{"formula": "trigonal AgCuAl3(11-20)", "sg": "#164", "case": "film thickness 8.4 Å", "xc": "optPBE-vdW", "density of states within about 0.2 eV of the Fermi energy [states/eV per atom]": 0.349}
{"formula": "trigonal Au3Bi5Sb", "sg": "#157", "case": "neutral Bi-site vacancy (VBi) (12-fold site), 27-site supercell", "xc": "HSE06", "density of states within about 0.4 eV of the Fermi energy [states/eV per atom]": 0.416}
{"formula": "Na2Li2PbSb2", "sg": "R-3m", "case": "(0001) surface, 8.4 Å film", "xc": "PBEsol", "specific surface energy [J/m²]": 0.22}
{"formula": "rhombohedral Ta2V3W", "sg": "#166", "case": "neutral Ta-site vacancy (v_Ta), 24-site supercell", "xc": "r²SCAN", "density of states within about 0.4 eV of the Fermi energy [states/eV per atom]": 0.937}
{"formula": "tetragonal Cu9Zn2Ge", "sg": "#123", "xc": "SG4", "density of states within about 0.4 eV of the Fermi energy [states/eV per atom]": 0.293}
{"formula": "MAX-phase Ti2GaN", "xc": "HISS", "density of states within about 0.4 eV of the Fermi energy [states/eV per atom]": 0.290}
{"formula": "monoclinic TiTaO4(001)", "sg": "#13", "case": "film thickness 10.0 Å", "xc": "r²SCAN", "specific surface energy [J/m²]": 1.49}
{"formula": "Hf4Zr2C5", "sg": "R-3m", "case": "Nb substituting for Hf (site 1 of 2), 1 in 12", "xc": "r²SCAN", "density of states within about 0.4 eV of the Fermi energy [states/eV per atom]": 0.378}
{"formula": "Ti3CrMn4", "sg": "P4/mmm", "xc": "PBEsol", "atomic volume [Å3/atom]": 12.2}
{"formula": "Bi5Sb7", "sg": "Cm", "case": "(010) surface, 6.6 Å film", "xc": "r²SCAN", "mean nearest-neighbour distance [Å]": 2.839, "slab thickness d between the centres of the outermost atoms [Å]": 4.156, "shortest nearest-neighbor distance [Å]": 2.748}
{"formula": "orthorhombic Pt6Cu5Sb(001)", "sg": "#71", "case": "film thickness 17.8 Å", "xc": "HSE03", "remark": "doubtful: it includes the strain energy of another functional's geometry", "specific surface energy [J/m²]": 1.87}
{"formula": "MgCd6Te7", "sg": "Cm", "case": "Zn substituting for Cd (site 3 of 3), 1 in 12", "xc": "HSE06", "calculated largest eigenvalue gap in the neighborhood of the Fermi level [eV]": 1.717, "calculated energy of the lowest unoccupied state relative to the highest occupied state [eV]": 1.717}
{"formula": "orthorhombic ordered Ga0.4Al0.6As0.8Sb0.2", "sg": "#44", "xc": "PBEsol", "directionally averaged hole effective mass (harmonic mean) [m_e]": 0.161, "shear modulus (VRH average) [GPa]": 37.89, "modulus of elasticity (Hill average) [GPa]": 95.57, "Poisson's ratio (Voigt–Reuss–Hill average)": 0.261, "Vickers hardness (empirical model) [GPa]": 5.721}
{"formula": "Al2Si2O7", "case": "(010) film, about 12 Å thick (on the ordered crystal's own axes), with Sc for the outermost Al", "xc": "HSEsol", "calculated minimum direct band gap [eV]": 5.630}
{"formula": "orthorhombic ordered Cd0.125Hg0.375Zn0.5Te", "sg": "#25", "xc": "OFR2", "calculated largest eigenvalue gap in the neighborhood of the Fermi level [eV]": 0.343, "calculated energy of the lowest unoccupied state relative to the highest occupied state [eV]": 0.343}
{"formula": "tetragonal VNbMo2O10", "sg": "#99", "case": "neutral O-site vacancy (v_O) (next to 1 Mo and 1 V), 28-site supercell", "xc": "r²SCAN", "density of states within about 0.4 eV of the Fermi energy [states/eV per atom]": 0.128, "spin polarization ratio near the Fermi energy [%]": 39.10, "net spin magnetisation per cell [μB]": 3.996, "maximum atom-resolved spin moment [μB]": 1.421}
{"formula": "rhombohedral Co3Ni2Cu3", "sg": "#160", "case": "Fe substituting for Co (FeCo) (next to 9 Co and 3 Ni), 16.7% Fe doping", "xc": "r2SCAN+rVV10", "density of states within about 0.4 eV of the Fermi energy [states/eV per atom]": 0.749, "spin polarization ratio near the Fermi energy [%]": -59.24, "net spin magnetisation per cell [μB]": 14.14, "maximum atom-resolved spin moment [μB]": 2.894}
{"formula": "monoclinic CaHOAt", "sg": "#12", "xc": "PBEsol", "calculated largest eigenvalue gap in the neighborhood of the Fermi level [eV]": 2.500, "calculated energy of the lowest unoccupied state relative to the highest occupied state [eV]": 2.500}
{"formula": "rhombohedral Co3Ga2Al2(0001)", "sg": "#166", "case": "film thickness 6.4 Å", "xc": "PBEsol+DMFT", "highest long-lived on-site d-electron moment in the paramagnetic (PM) phase [μB]": 0.162, "largest instantaneous d-shell magnetic moment [μB]": 1.355, "quasiparticle mass renormalisation": 1.268}
{"formula": "tetragonal Y2Pd2In(100)", "sg": "#127", "case": "film thickness 7.7 Å", "xc": "r²SCAN", "work function [eV]": 3.12}
{"formula": "NiTi", "sg": "Pnma", "case": "(001) surface, 10.1 Å film", "xc": "HSEsol", "calculated VBM–CBM gap [eV]": 0.00, "measured": "bulk NiTi (austenite, Pm-3m): band gap 0 eV (metallic, no gap)"}
{"formula": "triclinic ordered MoS0.5Se0.75Te0.75", "sg": "#1", "case": "Cl substituting for Te (ClTe) (site 3 of 3), 1/6 substitution", "xc": "PET-OMat-S+D3(BJ) (machine-learned potential)", "substitution energy E_sub [eV]": -0.45}
{"formula": "NbIr", "case": "(101) film, about 9 Å thick, with Mn for the outermost Nb", "xc": "HISS", "net magnetization [μB/atom]": 0.90}
{"formula": "hexagonal GST-147", "sg": "#164", "case": "Co substituting for Ge (CoGe), 1/4 substitution", "xc": "r2SCAN+rVV10", "cell length a [Å]": 4.250, "c lattice constant [Å]": 23.92, "mean distance between the dopant and its 6 nearest neighbours [Å]": 2.809, "change in average atomic volume [%]": -1.833}
{"formula": "monoclinic Zn3Mo2O9", "sg": "#11", "xc": "HSE06", "cell length a [Å]": 7.837, "cell parameter along the b axis [Å]": 7.132, "c lattice constant [Å]": 8.466, "measured": "a = 7.757, b = 7.132, c = 8.37 Å (diffraction, on the paper's own axes)"}
{"formula": "tetragonal Mn2AlSi(110)", "sg": "#123", "case": "film thickness 4.1 Å", "xc": "HISS", "calculated VBM–CBM gap [eV]": 0.00}
{"formula": "wurtzite ZnO", "sg": "P63mc", "case": "P substituting for Zn, 1 in 24", "xc": "HSE06", "remark": "doubtful: it includes the strain energy of another functional's geometry", "substitution energy E_sub [eV]": 2.76}
{"formula": "RhSbS3", "sg": "P21/m", "case": "sheet, 1 layer", "xc": "r2SCAN+D3(BJ)", "mean nearest-neighbour distance [Å]": 2.428, "thickness between the outermost atoms [Å]": 6.104, "cell length a [Å]": 3.633, "cell parameter along the b axis [Å]": 6.309}
{"formula": "orthorhombic SrO2 (strontium peroxide)", "sg": "#63", "case": "(100)-oriented surface, film thickness 5.2 Å", "xc": "r²SCAN", "ionisation energy [eV]": 4.18}
{"formula": "scheelite lutetium orthovanadate", "case": "Sn substituting for vanadium (Sn_V), 1/4 substitution", "xc": "r²SCAN", "net spin magnetisation per cell [μB]": 1, "maximum atom-resolved spin moment [μB]": 0.145}
{"formula": "monoclinic MnCO3 (manganese carbonate)", "sg": "#13", "case": "neutral C-site vacancy (VC), 40-site supercell", "xc": "PBEsol", "remark": "not the ground state", "net spin magnetisation per cell [μB]": 36, "maximum atom-resolved spin moment [μB]": 4.336}
{"formula": "Y2RhAl4Ge2", "sg": "I4/mmm", "case": "(101) surface, 8.1 Å film", "xc": "mTASK", "calculated VBM–CBM gap [eV]": 0.00}